How well do first-principles methods describe C10H7O5W (P-1)?

### Volume
| source | value | notes |
|---|---|---|
| r2SCAN+rVV10 | 10.3 Å³/atom | calculated |
| lab | 11.00 Å³/atom | 293 K, diffraction |